## HfZr3S8 (Cmmm)
MACE-MPA-0 (machine-learned potential) results
remark: doubtful: it relaxed to a cell whose proportions differ from the given one's by over 8%
incompressibility: 103 GPa

## HfTiN2 (P4/mmm)
GGA-PBEsol results
incompressibility: 290 GPa

## HfTiS4 (P21/m)
GGA-PBEsol results
incompressibility: 83 GPa

## Hf4Zr2NbN7 (C2/m)
MACE-MPA-0 (machine-learned potential) results
incompressibility: 267 GPa

## Fe4Co3Pd (P4/mmm)
MACE-MPA-0 (machine-learned potential) results
incompressibility: 187 GPa

## Co5Pd3 (P-6m2)
MACE-MPA-0 (machine-learned potential) results
incompressibility: 177 GPa

## Ni2NF (P-4m2)
PET-MAD-S 1.6 (machine-learned potential) results
incompressibility: 153 GPa

## CeO2 (I41/amd)
GGA-PBE results
incompressibility: 120 GPa
experiment: CeO2 (cubic fluorite, Fm-3m): bulk modulus 202 GPa (high-pressure powder XRD)

## CSiO4 (F-43m)
MACE-MPA-0 (machine-learned potential) results
incompressibility: 184 GPa

## RuFeSe4 (P2/m)
WC results
incompressibility: 143 GPa

## VSi (Fm-3m)
r²SCAN results
incompressibility: 146 GPa

## Hf3Si3N8 (R3)
GGA-PBE results
incompressibility: 155 GPa

## SrScGeH (P-6m2)
PET-OMat-S+D3(BJ) (machine-learned potential) results
incompressibility: 54 GPa

## HgS (P63mc), initial symmetry P63mc, configuration 1
Stillinger-Weber (force field) results
incompressibility: 69 GPa
experiment: HgS (P3221): bulk modulus 19.4 GPa (powder, high-pressure X-ray diffraction to 20 GPa)

## Al5P3N2 (R3m)
MACE-MPA-0 (machine-learned potential) results
incompressibility: 105 GPa

## Cu2GaAlTe4 (I-4)
PET-OMat-S+D3(BJ) (machine-learned potential) results
incompressibility: 56 GPa

## Cu2InGaO4 (P-3m1)
r²SCAN results
incompressibility: 152 GPa

## IrPtAu2 (P-6m2)
MACE-MPA-0 (machine-learned potential) results
incompressibility: 194 GPa

## Fe (Fm-3m)
GGA-PBEsol results
remark: doubtful
incompressibility: 321 GPa
experiment: Fe (Im-3m): bulk modulus 169.8 GPa (293 K, soft iron)

## MnMoCS (P-6m2)
MACE-MPA-0 (machine-learned potential) results
incompressibility: 123 GPa

## MnFeNi6 (P4/mmm)
SevenNet-0 (machine-learned potential) results
incompressibility: 172 GPa

## SrCaO2 (R-3m)
LDA results
incompressibility: 118 GPa

## Sn2GeSiO8 (Pmmm)
BLYP results
incompressibility: 156 GPa

## Sn2GeSi (I212121)
PET-OMat-S (machine-learned potential) results
incompressibility: 48 GPa

## Pd3Ru (Pm-3m)
r²SCAN results
incompressibility: 221 GPa

## PtAu (P-6m2)
r²SCAN results
incompressibility: 207 GPa

## Ta2SiGe (Pmmm)
GGA-PBEsol results
incompressibility: 184 GPa

## Cd2Bi2O7 (Fd-3m)
MACE-MPA-0 (machine-learned potential) results
incompressibility: 103 GPa

## VPtSi (F-43m)
GGA-PBEsol results
incompressibility: 188 GPa

## hcp Al, hexagonal close-packed starting structure
PET-MAD-S 1.6 (machine-learned potential) results
incompressibility: 86 GPa
experiment: Al (Fm-3m): bulk modulus 76 GPa (polycrystal, average value)

## TiMoS4 (P-6m2)
GFN1-xTB (tight binding) results
remark: doubtful: it relaxed to a cell whose proportions differ from the given one's by over 8%
incompressibility: 55 GPa

## InP (P-6m2)
PET-OMAD-S (machine-learned potential) results
incompressibility: 70 GPa
experiment: InP (F-43m): bulk modulus 71 GPa (from measured elastic constants)